monoclinic Zr4SiGe7 (Cm) / SevenNet-l3i5 (machine-learned potential) / atomic volume 18.4 A^3/atom
tetragonal FeNi6Ga (P4/mmm) / MACE-MPA-0 (machine-learned potential) / atomic volume 11.3 A^3/atom
orthorhombic BP (boron phosphide) (Fmm2) / rev-vdW-DF2 / atomic volume 16.4 A^3/atom; vs measured: BP (F-43m): volume = 11.77 Å³/atom (diffraction)
Nb2MoS5Se (Cm) / r2SCAN+D3(BJ)-ATM / atomic volume 19.5 A^3/atom
TaMoRuPt (Pmmm) / SevenNet-0 (machine-learned potential) / atomic volume 15.8 A^3/atom
C (Fd-3m) / r2SCAN meta-GGA / atomic volume 5.6 A^3/atom; vs measured: volume = 5.67 Å³/atom (303 K, diffraction)
hexagonal YNiSn (P-62m) / PET-OMat-S (machine-learned potential) / atomic volume 20.1 A^3/atom; vs measured: YNiSn (Pnma): volume = 20.23 Å³/atom (diffraction)
cubic Sn3CdS4 (Pm-3m) / BLYP / atomic volume 26.1 A^3/atom
hexagonal ZrFe3B2 (P6/mmm) / MS-B86bl / atomic volume 10.5 A^3/atom
tetragonal FrK2NbO4 (I-42m) / r2SCAN meta-GGA / atomic volume 22.0 A^3/atom
tetragonal TaVO5 (P4/n) / TPSS / atomic volume 13.6 A^3/atom; vs measured: TaVO5 (Pnma): volume = 16.19 Å³/atom (diffraction)
YHOS (P21/m) / DFT (PBEsol) / atomic volume 15.0 A^3/atom
Zr4Pt2NiPd (Pm) / r2SCAN meta-GGA / atomic volume 18.5 A^3/atom
orthorhombic SrCa3Sn2O8 (Amm2) / SevenNet-l3i5 (machine-learned potential) / atomic volume 14.5 A^3/atom
monoclinic TiMoSi4 (C2/m) / r2SCAN meta-GGA / atomic volume 14.2 A^3/atom
rhombohedral IrCo2Al4 (R-3m) / r2SCAN+rVV10 / atomic volume 13.3 A^3/atom
monoclinic Mg2Ga2AlVS6Se2 (Cm) / DFT (PBEsol) / atomic volume 22.7 A^3/atom
monoclinic Mg2Cd4S2Te3Se (C2) / DFT (PBEsol) / atomic volume 23.5 A^3/atom
cubic AmAs (Fm-3m) / DFT (PBEsol) / atomic volume 24.5 A^3/atom
orthorhombic Y6Bi2SbO6 (Fmmm) / MACE-MPA-0 (machine-learned potential) / atomic volume 20.3 A^3/atom
orthorhombic Re3PtFe4 (Fmm2) / PET-OMat-S (machine-learned potential) / atomic volume 12.7 A^3/atom
monoclinic Hf2PtS2Te2Se2 (Cm) / rev-vdW-DF2 / atomic volume 25.2 A^3/atom
trigonal TiPd2O6 (P-31m) / r2SCAN meta-GGA / atomic volume 10.4 A^3/atom
tetragonal Nb5WMn4 (P4/mmm) / SevenNet-0 (machine-learned potential) / atomic volume 14.8 A^3/atom